compound & space group & case & functional & remark & result & experimental value \\
\hline
La3Y2LuSb3Bi3 & Cm, monoclinic & - & PET-OMAD-S (machine-learned potential) & - & heat of formation -0.98 eV/atom & - \\
CaSF & C2/m & - & PET-MAD-S 1.6 (machine-learned potential) & - & Voigt–Reuss–Hill shear modulus 19.54 GPa; VRH-averaged elastic modulus E 53.22 GPa; νH 0.362 & - \\
Bi2As2STe5 & R3m & - & r2SCAN+rVV10 & - & min. optical phonon freq. at Γ (imag. as negative) 15.04 cm^-1 & - \\
ThSiSe & I4/mmm, tetragonal & - & r²SCAN & without LO-TO splitting & highest-frequency Γ mode without LO–TO splitting 313 cm^-1 & - \\
Rh3Hg2Sb & P-3m1, trigonal & - & HSE06 & doubtful: the cell is unstable against strain in DFT & elastic modulus C11 225.2 GPa; elastic modulus C12 163.4 GPa; elastic modulus C13 125.4 GPa; elastic modulus C33 245.3 GPa; elastic modulus C44 -0.65 GPa & - \\
SrCa2SSe2 & Immm & -3.6% biaxial strain in the (001) plane & GW (G0W0 from r2SCAN) & - & theoretical lowest direct band-gap energy E_dir 4.052 eV & - \\
KBiO2 & C2/c & +1% biaxial strain in the (010) plane & PBEsol & without LO-TO splitting & highest-frequency Γ mode without LO–TO splitting 510 cm^-1 & - \\
Ba3HfSn2O9 & P-3m1, trigonal & - & mBEEF & - & V/N 14.3 Å³ per atom & - \\
Ti2GaB6 & R-3m, rhombohedral & - & r²SCAN & - & a 5.205 Å; c-axis length 10.04 Å; calculated density 4.872 g/cm3; average distance from each atom to its closest neighbor 1.953 Å & - \\
Si7C & Amm2, orthorhombic & sheared by +3.38% between the [100] and [001] axes & HSE06 & - & strain energy per atom 5.495 meV atom⁻¹; shear component of the stress tensor 2.994 GPa & - \\
MgSnTe2 & R-3m, rhombohedral & - & PET-OMAD-S (machine-learned potential) & - & min. optical phonon freq. at Γ (imag. as negative) 47.05 cm^-1 & - \\
hexagonal-diamond germanium & P6_3/mmc, hexagonal & - & PBEsol & without LO-TO splitting & highest-frequency Γ mode without LO–TO splitting 288 cm^-1 & highest zone-centre phonon 299 cm⁻¹ (4-layer polytype, powder, Raman) \\
Cs2SnCl4IBr & I4mm, tetragonal & - & PET-OMAD-S (machine-learned potential) & - & transverse elastic wave velocity in the polycrystal 1.239 km s⁻¹; ΘD (elastic) 126.8 K & - \\
LiIn2NbO6 & R3, rhombohedral & - & PBEsol & - & effective mass of electrons 0.46 m0 & - \\
ZrPt3B & Pm-3m & - & LDA & without LO-TO splitting & highest-frequency Γ mode without LO–TO splitting 510 cm^-1 & - \\
Na2ThP2 & P-3m1 & +4.5% uniaxial strain along [0001] & HSE06 & - & theoretical lowest direct band-gap energy E_dir 2.216 eV & - \\
TaVN2 & Pmn2_1, orthorhombic & - & PET-MAD-S 1.6 (machine-learned potential) & doubtful: the cell is unstable against strain in DFT & compression modulus 227 GPa & - \\
InGa2NAs2 & Cm, monoclinic & - & r²SCAN & - & calculated density 5.824 g/cm3; average distance from each atom to its closest neighbor 2.180 Å; a 12.77 Å; cell parameter along the b axis 3.804 Å; c-axis length 5.370 Å; interaxial angle β in the conventional cell 113.9 ° & - \\
Pb3CdS2Se2 & R3m, rhombohedral & - & LDA & - & heat of formation -0.55 eV/atom & - \\
ordered K0.25Rb0.25Li0.5I & Amm2, orthorhombic & - & r²SCAN & - & mean K–neighbor distance (6 nearest neighbors) 3.620 Å & - \\
BiAsSe & C2/m & at 0.5 GPa & LDA & without LO-TO splitting & highest-frequency Γ mode without LO–TO splitting 208 cm^-1 & - \\
YScZnAg & P4mm, tetragonal & - & WC & - & mean density of states in a window of roughly ±0.2 eV centred on EF 0.970 states/eV per atom; average electron speed at the Fermi level 2.529 10⁵ m/s & - \\
VMo3 & Immm, orthorhombic & - & LAK & - & V/N 15.7 Å³ per atom & - \\
B5N4Sb & I-4, tetragonal & - & PBEsol & - & harmonic mean of the directional hole effective masses 0.852 m0; Voigt–Reuss–Hill shear modulus 207.1 GPa; VRH-averaged elastic modulus E 484.6 GPa; elastic modulus C11 503.3 GPa; elastic modulus C12 77.58 GPa & - \\
Hf4PdZn & Cmmm & - & MACE-MPA-0 (machine-learned potential) & - & V/N 19.6 Å³ per atom & - \\
CaTiF6 & Fm-3m & +2% uniaxial strain along [110] & N12 & - & theoretical band-gap energy 4.62 eV & - \\
ordered Sn0.5Ge0.5O & P4mm, tetragonal & (001) in-plane biaxial strain of -4.5%, no out-of-plane cell relaxation & LDA & - & theoretical lowest direct band-gap energy E_dir 1.833 eV & - \\
TiNb2Ru5Al2 & P4/mmm, tetragonal & - & r²SCAN & - & ρph(300 K) in the ab plane 13.26 uOhm cm; ρph(300 K) along c 42.34 uOhm cm; e-ph coupling constant 0.373; electronic mean free path ℓ at room temperature 15.08 nm & - \\
WMo2S5Te & P3m1 & - & rVV10 & - & min. optical phonon freq. at Γ (imag. as negative) 21.49 cm^-1 & - \\
Sr2Ca2AsS2Cl & Imm2, orthorhombic & - & r2SCANh & - & theoretical lowest direct band-gap energy E_dir 2.002 eV & - \\
ordered CuCd0.5Zn0.5O2 & I-42m, tetragonal & - & PET-OMat-S (machine-learned potential) & without LO-TO splitting & highest-frequency Γ mode without LO–TO splitting 520 cm^-1 & - \\
iron disilicide & Fm-3m, cubic & biaxially strained by -0.5% in the (111) plane & r2SCAN+rVV10 & - & V/N 12.6 Å³ per atom & unstrained FeSi2 (P4/mmm): volume 12.47 Å³/atom (diffraction) \\